Simulation summary

When MgGe2O4 (Imma) is calculated with MACE-MPA-0 (machine-learned potential), the lowest optical phonon at the zone centre (negative if imaginary) is 128.8 cm⁻¹. We ran DFT-PBE on Na2TaNbO6 (R3) (+0.75% axial strain in the [0001] direction) (remark: doubtful) and found that its shortest distance from Na to its first shell of neighbours is 2.457 Å. When Ti2MoN3 (P-3m1) (at 5 gigapascals) is calculated with DFT-PBEsol, the density of states within about 0.2 eV of the Fermi level is 0.492 states/eV per atom. We ran PBE+D3(BJ) on InS (P-6m2) and found that its formation energy is -0.60 eV/atom. Measurements on InS (Pnnm) find a formation enthalpy of -138.1 kJ/mol (298.15 K). When Ag2GaAlS4 (Fmm2) is calculated with DFT (LDA) (remark: doubtful: it includes the strain energy of another functional's geometry), the energy relative to the I-4 order is 33.91 meV/atom. We ran DFT-PBEsol on SnTeO4 (Cmmm) (at 5 GPa) and found that its volume is 13.0 Å³/atom. We ran DFT-PBEsol on RuSe2 (Pnnm) (-2.4% axial strain in the [010] direction) (remark: doubtful) and found that its static dielectric constant is 25.5. We ran DFT-PBE on GeSiCSn (Cm) (+3% (001) biaxial strain, out-of-plane dimension fixed) and found that its density of states within about 0.2 eV of the Fermi level is 0.093 states/eV per atom, its energy relative to the unstrained cell is 19.36 meV/atom and its mean in-plane stress, positive in tension is 5.218 GPa. We ran PET-OMat-S (machine-learned potential) on FeCo2Cu (P4/mmm) and found that its bulk modulus is 174 GPa. When AlF3 (Pm-3m) (biaxially strained by -2% in the (001) plane) is calculated with vdW-DF-cx, the energy relative to the unstrained cell is 10.72 meV/atom and the mean in-plane stress, positive in tension is -7.391 GPa. We ran SCC-DFTB (tight binding) on hexagonal diamond Si (P63/mmc) and found that its volume is 20.4 Å³/atom. Experiment gives Si (Fd-3m) a volume of 20.02 Å³/atom (298 K, diffraction). When Pb2WMoO8 (I-4) is calculated with DFT-PBE, the calculated smallest direct gap is 3.078 eV. When Hf2Nb2CrN5 (I4/mmm) (+2.4% biaxial strain in the (001) plane, other dimensions held) is calculated with DFT (LDA), the density of states within about 0.2 eV of the Fermi level is 0.446 states/eV per atom, the spin polarisation near the Fermi level is 1.80 % and the largest spin moment on one atom is 2.150 μB. We ran DFT-PBEsol on Fe3GaC (Pm-3m) (ferromagnetic) and found that its magnetic moment is 0.63 μB/atom. When Zr6Al2CO (C2/m) (biaxially strained by +1.2% in the (001) plane) is calculated with SevenNet-0 (machine-learned potential), the energy relative to the unstrained cell is 2.970 meV/atom and the mean in-plane stress, positive in tension is 2.186 GPa. When Fe2ZnHgSb4 (P-3m1) is calculated with DFT-PBEsol, the magnetic moment is 0.28 μB/atom. We ran MS2 on NaPt4Sb2 (R-3m) (remark: doubtful) and found that its density of states within about 0.2 eV of the Fermi level is 0.506 states/eV per atom. When Cr2WMoN4 (Pmm2) (+1.5% biaxial strain in the (001) plane, other dimensions held) is calculated with SevenNet-0 (machine-learned potential), the energy relative to the unstrained cell is 9.890 meV/atom and the mean in-plane stress, positive in tension is 10.66 GPa. When a sheet of W2SSe3 (+3% uniaxial strain in its plane, at right angles to a shortest lattice vector) is calculated with GFN1-xTB (tight binding), the electron effective mass is 0.43 m_e. When Cd2Ru2O7 (Fd-3m) is calculated with SevenNet-l3i5 (machine-learned potential), the bulk modulus is 173 GPa. When Cu (Fm-3m) (at 16 gigapascals) is calculated with DFT-PBEsol, the calculated band gap is 0.00 eV. In experiments on Cu (Fm-3m) at ambient pressure, the band gap is 0 eV (a metal, no gap). We ran DFT (LDA) on cubic CsPbBr3 (Pm-3m) (remark: doubtful: it includes the strain energy of another functional's geometry) and found that its formation energy is -1.50 eV/atom. We ran DFT-PBEsol on Ti4Si3Ge (P2/m) (biaxially strained by -1.2% in the (001) plane) and found that its longest distance from Ge to its first shell of neighbours is 2.945 Å and its strain normal to the (001) plane is 1.097 %. We ran DFT-PBE on InAlO3 (P6_3/mmc) (biaxially strained by +1.5% in the (0001) plane) and found that its electron effective mass is 0.27 m_e.